DFT results

When CdZn5S3Se3 (R3) is calculated with r²SCAN, the lattice constant a is 6.853 Å and the c is 19.51 Å.
When ordered Ga₀.₄Al₀.₆P₀.₈As₀.₂ (Imm2) is calculated with HSE06, the lattice constant a is 3.890 Å, the b is 3.890 Å, the c is 27.50 Å, the density is 3.346 g/cc, the average nearest-neighbor distance ⟨d_NN⟩ is 2.375 Å and the shortest interatomic distance is 2.368 Å.
We ran r²SCAN on a P-on-As substitution (PAs) (next to 3 Al and 1 In) in ordered In₀.₅Al₀.₅As₀.₂₅Sb₀.₇₅ (Cm) (1 in 6) and found that its lattice constant a is 7.630 Å, its b is 4.406 Å, its c is 29.06 Å, its doped-site bond distance d_avg, averaged over the 4 nearest neighbours is 2.563 Å and its per-atom volume change ΔV/V_0 is -0.392 %.
We ran HSE06 on CdTe₃Zn₂ (Cmc2₁) and found that its lattice constant a is 13.30 Å, its b is 7.683 Å, its c is 7.276 Å, its density is 5.592 g/cc, its average nearest-neighbor distance ⟨d_NN⟩ is 2.692 Å and its shortest interatomic distance is 2.663 Å.
When a Sc-on-Nb substitution (ScNb) in A15 Nb₃Rh (1 in 24) is calculated with r²SCAN, the lattice constant a is 5.154 Å, the doped-site bond distance d_avg, averaged over the 14 nearest neighbours is 3.010 Å and the per-atom volume change ΔV/V_0 is 0.310 %.
We ran r²SCAN on a Hg-on-Zn substitution (HgZn) (site 3 of 6) in ordered Mg₀.₂₅Zn₀.₇₅S₀.₆₂₅Se₀.₃₇₅ (P3m1) (1 in 18) and found that its lattice constant a is 3.944 Å, its c is 25.85 Å, its doped-site bond distance d_avg, averaged over the 4 nearest neighbours is 2.583 Å and its per-atom volume change ΔV/V_0 is 1.151 %.
When Li₄N₂Zn (R-3m) is calculated with HSE06, the lattice constant a is 3.597 Å, the c is 19.12 Å, the density is 2.817 g/cc, the average nearest-neighbor distance ⟨d_NN⟩ is 1.959 Å and the shortest interatomic distance is 1.838 Å.
When an As-on-S substitution (AsS) (site 3 of 5) in ordered MoS₁.₂₅Se₀.₅Te₀.₂₅ (P3m1) (1 in 15) is calculated with r2SCAN+D3(BJ), the lattice constant a is 3.258 Å, the c is 25.14 Å, the doped-site bond distance d_avg, averaged over the 3 nearest neighbours is 2.538 Å and the per-atom volume change ΔV/V_0 is -0.316 %.
When a Cl-on-S substitution (ClS) (site 1 of 4) in MoS₂Se₂Sn (P1) (1 in 12) is calculated with r2SCAN+rVV10, the lattice constant a is 3.384 Å, the b is 6.432 Å, the c is 12.81 Å, the doped-site bond distance d_avg, averaged over the 3 nearest neighbours is 2.872 Å and the per-atom volume change ΔV/V_0 is -0.277 %.
When In3Ga4AlN8 (P3m1) is calculated with r²SCAN, the lattice constant a is 3.306 Å and the c is 21.69 Å.
We ran r²SCAN on a Bi-on-Pt substitution (BiPt) (next to 3 Se and 3 Te) in a sheet of Pt₃Se₄Te₂ (1 in 9) and found that its lattice constant a is 3.814 Å, its b is 19.86 Å, its geometric thickness (center to center of the outermost atoms) is 3.059 Å, its doped-site bond distance d_avg, averaged over the 6 nearest neighbours is 2.920 Å and its ΔA_atom/A_atom is 1.016 %.
We ran r²SCAN on a Lu-on-Ca substitution (LuCa) (site 2 of 2) in two-layer pseudowollastonite (CaO₃Si) (C2/c) (1 in 6) and found that its lattice constant a is 11.79 Å, its b is 6.812 Å, its c is 10.51 Å, its doped-site bond distance d_avg, averaged over the 8 nearest neighbours is 2.402 Å and its per-atom volume change ΔV/V_0 is -0.528 %.
We ran r²SCAN on ordered In₀.₅Al₀.₅As₀.₅Sb₀.₅ (Pm) and found that its lattice constant a is 7.508 Å, its b is 4.337 Å and its c is 10.61 Å.
We ran r²SCAN on a Te-on-Bi substitution (TeBi) in BiFSrZn (P4/nmm) (1 in 8) and found that its lattice constant a is 4.433 Å, its c is 9.284 Å, its doped-site bond distance d_avg, averaged over the 4 nearest neighbours is 2.861 Å and its per-atom volume change ΔV/V_0 is 0.132 %.
We ran r²SCAN on Rh₄Sn₅ (Fmmm) and found that its lattice constant a is 5.661 Å, its b is 9.635 Å and its c is 25.73 Å.
We ran r²SCAN on B substituting for Zn in Cs3ZnH5 (I4/mcm) (1 in 4) and found that its lattice constant a is 8.237 Å, its c is 12.21 Å, its doped-site bond distance d_avg, averaged over the 4 nearest neighbours is 1.237 Å and its per-atom volume change ΔV/V_0 is -0.269 %.
When a N-on-C substitution (NC) (site 1 of 3) in C₅Zr₆ (C2/m) (1 in 15) is calculated with r²SCAN, the lattice constant a is 5.779 Å, the b is 9.983 Å, the c is 5.774 Å, the doped-site bond distance d_avg, averaged over the 6 nearest neighbours is 2.331 Å and the per-atom volume change ΔV/V_0 is -0.502 %.
We ran r²SCAN on BaPPd₂Sb (I4/mmm) and found that its lattice constant a is 4.590 Å and its c is 21.12 Å.
We ran PBEsol on a Ce-on-Ta substitution (CeTa) in O₅Ta₂ (Pmmn) (25% Ce) and found that its lattice constant a is 3.909 Å, its b is 13.62 Å, its c is 3.943 Å, its doped-site bond distance d_avg, averaged over the 6 nearest neighbours is 2.237 Å and its per-atom volume change ΔV/V_0 is 8.769 %.
We ran r²SCAN on Ba₄CaZn (P4/mmm) and found that its lattice constant a is 4.195 Å, its c is 17.33 Å, its density is 3.563 g/cc, its average nearest-neighbor distance ⟨d_NN⟩ is 3.857 Å and its shortest interatomic distance is 3.518 Å.
When Cr3Si-type PtV₃ is calculated with PBEsol, the lattice constant a is 4.754 Å. When it is measured, a = 4.808 Å (diffraction).
We ran r²SCAN on CaIrPtSi2 (Cmme) and found that its lattice constant a is 5.823 Å, its b is 5.827 Å and its c is 10.01 Å.
When a Hf-on-Ti substitution (HfTi) (14-fold site) in SnTi₂ (P6₃/mmc) (1 in 24) is calculated with r²SCAN, the lattice constant a is 4.740 Å, the c is 5.633 Å, the doped-site bond distance d_avg, averaged over the 14 nearest neighbours is 3.057 Å and the per-atom volume change ΔV/V_0 is 0.703 %.
When a Sn-on-Pt substitution (SnPt) in PtTe (R-3m) (7.14% Sn) is calculated with r2SCAN+D3(BJ), the lattice constant a is 3.992 Å, the c is 20.11 Å, the doped-site bond distance d_avg, averaged over the 6 nearest neighbours is 2.826 Å and the per-atom volume change ΔV/V_0 is 1.515 %.
We ran PBEsol on Hg3Se2Cl2 (I213) and found that its lattice constant a is 9.091 Å. As measured, it has a = 9.06 Å (cubic).
When a Ru-on-Al substitution (RuAl) (next to 8 Al and 3 Mn) in gamma2-Al₈Mn₅ (R3m) (1 in 16) is calculated with r²SCAN, the lattice constant a is 12.79 Å, the c is 7.986 Å, the doped-site bond distance d_avg, averaged over the 11 nearest neighbours is 2.718 Å and the per-atom volume change ΔV/V_0 is 1.284 %.
We ran r²SCAN on TaAs (I41md) and found that its lattice constant a is 3.437 Å and its c is 11.76 Å. Experiment gives it a = 3.436, c = 11.644 Å.
We ran r²SCAN on an In-on-Tl substitution (InTl) in KTe₂Tl (I4/mcm) (1 in 8) and found that its lattice constant a is 8.735 Å, its c is 7.494 Å, its doped-site bond distance d_avg, averaged over the 4 nearest neighbours is 2.835 Å and its per-atom volume change ΔV/V_0 is -0.189 %.
We ran r²SCAN on a Pb-on-Cu substitution (PbCu) in chalcopyrite CuInSe₂ (1 in 8) and found that its lattice constant a is 5.897 Å, its c is 11.89 Å, its doped-site bond distance d_avg, averaged over the 4 nearest neighbours is 2.907 Å and its per-atom volume change ΔV/V_0 is 5.125 %.
When a Cu-on-Si substitution (CuSi) in zinc-blende CSi (1 in 27) is calculated with r²SCAN, the lattice constant a is 4.363 Å, the doped-site bond distance d_avg, averaged over the 4 nearest neighbours is 2.004 Å and the per-atom volume change ΔV/V_0 is 0.472 %.
We ran r²SCAN on an Ag-on-Rh substitution (AgRh) in Ir₅Rh (Amm2) (1 in 6) and found that its lattice constant a is 4.418 Å, its b is 2.732 Å, its c is 14.17 Å, its doped-site bond distance d_avg, averaged over the 12 nearest neighbours is 2.755 Å and its per-atom volume change ΔV/V_0 is 0.542 %.
When Sc substituting for Ni in L12 MnNi3 (Pm-3m) (1 in 24) is calculated with PBEsol, the lattice constant a is 3.535 Å, the doped-site bond distance d_avg, averaged over the 12 nearest neighbours is 2.571 Å and the per-atom volume change ΔV/V_0 is 2.645 %.